DFT results

| Formula | Space group | Case | lab value | Method | Remark | Volume [Å³/atom] |
|---|---|---|---|---|---|---|
| Pd3Cu2 | No. 166 | - | - | PBEsol | - | 13.4 |
| Sc3CuPd | No. 10 | - | - | HSE06 | - | 20.4 |
| C2H6N4Se2 | No. 14 | - | - | HSE06+D3(BJ) | - | 11.2 |
| Ca6SO2I6 | P-31m | - | - | vdW-DF-cx | - | 27.7 |
| Sc4RuIr | No. 97 | at 4 gigapascals | - | PBEsol | - | 18.7 |
| Mn5Ga2Ge | No. 119 | under biaxial strain of -2% in the (001) plane | - | r2SCAN | not the ground state | 13.7 |
| Th4N2Bi2SO | C222 | - | - | r2SCAN | - | 23.5 |
| AuIn3As2S2 | No. 115 | - | - | PBEsol | - | 25.8 |
| ZrCrSb | No. 62 | - | - | PBEsol | - | 18.7 |
| wurtzite copper(I) hydride | - | - | volume 8.36 Å³/atom (diffraction) | PBEsol | - | 7.8 |
| ScAgLi2 | No. 225 | - | - | r2SCAN | - | 17.3 |
| YRu3AlSn | No. 194 | under biaxial strain of +3.6% in the (0001) plane | - | PBEsol | - | 18.7 |